Simulation summary

The (010) facet of Ga<sub>4</sub>PAsSb<sub>2</sub> (Cm) (d<sub>slab</sub> = 6.2 Å) was studied in HSE06@PBE, where its computed direct gap E<sub>g</sub>,dir equals 0.948 eV.
CsCl-type CsI (Pm-3m) was studied in HSE, where its computed direct gap E<sub>g</sub>,dir equals 4.777 eV. Experimentally, it has a band gap of 6.14 eV (9 K, three-photon spectroscopy).